## B2 CsI
HSE06+D3 results
c33: 26.7 GPa
c44: 9.2 GPa
c66: 9.2 GPa
lab value: C44 6.2 GPa (single crystal, 293 K, ultrasonic)

## antifluorite Na2O
PBEsol results
formation energy from the elements: -1.22 eV per atom
lab value: formation enthalpy -100.7 kcal/mol, or -1.456 eV/atom (298 K)

## tetragonal BBe4 (P4/nmm, No. 129)
PBE+D3 results
B_0: 149 GPa
lab value: bulk modulus 132 GPa (ceramic, contains BeO and BeB2 impurities and some porosity)

## Cu2Sb-type Mn2Sb
optB86b-vdW results
net spin moment: 0.46 Bohr magnetons per atom
lab value: saturation moment per atom 0.633 μB

## LaCoGe3 (I4mm)
r²SCAN results
longitudinal sound speed c_l: 4.95 km s⁻¹
transverse acoustic velocity: 2.83 km s⁻¹
Debye temperature T_D: 353 K

## tetragonal Ba2CaCu2O8Tl2 (I4/mmm, No. 139)
SCAN results
cell volume per atom: 14.7 Å^3/atom
lab value: volume 14.52 Å³/atom (diffraction)

## argyrodite-type Ag7AsS6, on the r2SCAN structure
r2SCANh results
computed min. direct gap: 1.42 eV

## alpha-C2SiTi3
LAK results
rigidity modulus μ of the isotropic aggregate: 151 GPa
Young's modulus (isotropic average): 360 GPa
effective isotropic Poisson ratio: 0.194
c11: 384 GPa
c12: 90.0 GPa
c13: 109 GPa
lab value: shear modulus 143.8 GPa, Young's modulus 320 GPa (approximate value), Poisson's ratio 0.2 (298 K)

## CGeTi2 MAX phase (P6_3/mmc, No. 194)
SCAN results
cell volume per atom: 13.2 Å^3/atom

## cubic NNb (Fm-3m, No. 225)
SCAN results
cell volume per atom: 10.7 Å^3/atom
lab value: volume 10.47 Å³/atom (diffraction)

## B1 CTi
BEEF-vdW results
formation energy from the elements: -0.81 eV per atom
lab value: formation enthalpy -184.1 kJ/mol, or -0.954 eV/atom (298.15 K, oxygen bomb calorimetry)

## orthorhombic BeSiN2 (Pna21)
r2SCAN0 results
cell volume per atom: 8.2 Å^3/atom
lab value: volume 8.36 Å³/atom (diffraction)

## KNb3O8 (Cmcm)
revPBE results
remark: without LO-TO splitting
highest-frequency Γ mode without LO–TO splitting: 949 1/cm

## cubic perovskite Cl3MnTl (Pm-3m, No. 221)
B3LYP results
computed band-gap energy: 5.31 eV

## orthorhombic ClOV (Pmmn, No. 59)
PBEsol results
cell volume per atom: 16.1 Å^3/atom
lab value: volume 16.44 Å³/atom (diffraction)

## cubic O2U (Fm-3m, No. 225)
PBE+D3 results
spin moment of uranium: 1.66 Bohr magnetons
lab value: ordered moment 1.74 μB (for U)

## W10O29 (P2/m)
r2SCAN+D3 results
spin moment of tungsten: 0.00 Bohr magnetons

## 3C-Ag
HSE06+D3 results
c33: 141 GPa
c44: 61.3 GPa
c66: 61.3 GPa
lab value: C44 46.1 GPa (single crystal)

## perovskite GaNdO3
B3LYP results
ω_max(Γ) with LO-TO splitting: 661 1/cm

## inverse Heusler CoFe2Si (F-43m, No. 216)
optB88-vdW results
formation energy from the elements: -0.30 eV per atom

## orthorhombic Cs2HgSe2 (Pbam, No. 55)
SCAN results
computed band-gap energy: 2.29 eV
lab value: band gap 2.9 eV (powder, diffuse reflectance)

## rhombohedral CsIO3 (R3m, No. 160)
LAK results
cell volume per atom: 20.8 Å^3/atom
lab value: volume 20.37 Å³/atom (296 K, diffraction)

## tetragonal Ga4GePb4S12 (P-42_1c, No. 114)
r2SCAN-L results
cell volume per atom: 24.1 Å^3/atom
lab value: volume 23.43 Å³/atom (293 K, diffraction)

## paratellurite (O2Te), on the r2SCAN structure
HSE06 with spin-orbit coupling results
computed band-gap energy: 4.06 eV
lab value: band gap 3.58 eV (powder, 295 K, diffuse reflectance)